1. PdPtSi2 (#31), +1% biaxial strain in the (001) plane: PET-OMAD-S (machine-learned potential) cell volume per atom 14.8 Å^3/atom
2. In3GaAl2Sb6 (#156): DFT-PBEsol cell length a 4.469 Å, c 21.89 Å, ρ 5.258 g/cc, average nearest-neighbor distance ⟨dNN⟩ 2.704 Å, shortest Al–X distance (X in the first shell) 2.655 Å, longest Al–X distance (X = first-shell neighbor) 2.709 Å
3. wurtzite aluminium arsenide: HSEsol calculated electronic band gap 2.37 eV; vs measured: AlAs (F-43m): band gap = 2.16 eV (298 K)
4. Cr2SeTe (Pmn21), +2.4% uniaxial strain along [100]: DFT (LDA) electronic DOS in a window of about ±0.2 eV centered on the Fermi energy 0.701 states/eV per atom, largest on-site spin moment 3.676 μB
5. HfTi3Si4 (Pm), -1.2% biaxial strain in the (001) plane: DFT-PBE cell length a 5.017 Å, cell parameter along the b axis 3.636 Å, c 6.714 Å, ρ 5.890 g/cc, average nearest-neighbor distance ⟨dNN⟩ 2.494 Å, shortest Si–X distance (X in the first shell) 2.392 Å
6. W3MoO12 (Pmm2), -3% uniaxial strain along [001]: DFT-PBEsol (remark: doubtful) conduction-band effective mass 0.22 m_0
7. BaPbZr2O6 (#25), +3% biaxial strain in the (001) plane: DFT (LDA) longest O–X distance (X = first-shell neighbor) 2.146 Å, (001) out-of-plane strain -1.824 %
8. Bi4PO4I (#12): PBE+D3 calculated min. direct gap 0.269 eV
9. Fe3Ni2 (#69), +1% biaxial strain in the (001) plane: LDA (VWN) electronic DOS in a window of about ±0.2 eV centered on the Fermi energy 1.150 states/eV per atom, DOS spin polarization near EF -6.85 %, largest on-site spin moment 2.340 μB; vs measured: unstrained Fe0.6Ni0.4 (alloy, Fm-3m): ordered moment = 2.44 μB (polycrystal, for Fe, 298 K, disordered, neutron scattering)
10. K2BiSbTe4 (#12): DFT-PBEsol cell volume per atom 35.3 Å^3/atom
11. PdNi2 (P63/mmc), at 7.5 GPa: DFT-PBEsol cell volume per atom 11.7 Å^3/atom
12. RuCo2NiSi8 (Cm): MACE-MPA-0 (machine-learned potential) lowest optical-branch frequency at the BZ center (negative for an imaginary mode) 84.92 cm-1
13. molybdenum (Mo): revTPSS electronic DOS in a window of about ±0.2 eV centered on the Fermi energy 0.598 states/eV per atom, Fermi-surface average of vF 8.071 10⁵ m/s, shear modulus (VRH average) 134.1 GPa, E_VRH 347.7 GPa, second-order elastic constant C11 500.1 GPa, second-order elastic constant C12 176.4 GPa; vs measured: shear modulus = 122.9 GPa, Young's modulus = 329 GPa (fibre), C11 = 450 GPa (bcc), C12 = 176 GPa (bcc)
14. ZrGeSiO6 (#3): DFT (LDA) calculated min. direct gap 4.333 eV
15. ordered Hf0.25Zr0.25Ti0.5O2 (#25), +3% shear strain between [001] and [010]: DFT-HSE06 calculated electronic band gap 3.60 eV
16. ordered Ba0.5Sr0.5TiO3 (#123), -1% uniaxial strain along [001]: DFT-PBEsol strain energy per atom 1.133 meV/atom, uniaxial stress (tension positive) -2.910 GPa
17. NaBi (P4/mmm): optB88-vdW lowest optical-branch frequency at the BZ center (negative for an imaginary mode) 106.3 cm-1
18. Ta3SbO10 (#6): PET-OMAD-S+D3(BJ) (machine-learned potential) lowest optical-branch frequency at the BZ center (negative for an imaginary mode) 37.91 cm-1
19. Zr3Ag4Ge2 (#189), -3% biaxial strain in the (0001) plane: DFT-PBE cell volume per atom 18.5 Å^3/atom
20. LaSc2S4I (#123): DFT-PBE (remark: doubtful: it includes the strain energy of another functional's geometry) enthalpy of formation -1.79 eV/atom
21. B1 silver monochloride, on the lattice of AgBr: DFT-HSE06 calculated electronic band gap 2.46 eV; vs measured: unstrained AgCl (Fm-3m): band gap = 3.2 eV (298 K)
22. trechmannite (AgAsS2), +2% biaxial strain in the (0001) plane: PET-MAD-S 1.6 (machine-learned potential) cell volume per atom 22.3 Å^3/atom; vs measured: unstrained AgAsS2 (R-3): volume = 21.44 Å³/atom (diffraction)
23. Mo3ReS8 (#44), +0.5% biaxial strain in the (010) plane: PBE+D3(BJ) longest Mo–X distance (X = first-shell neighbor) 2.441 Å, (010) out-of-plane strain -0.232 %
24. lead hafnium oxide (PbHfO3) (#160): GW (G0W0@PBE) calculated min. direct gap 3.739 eV; vs measured: PbHfO3 (perovskite, Pbam): band gap = 3.4 eV (optical measurement)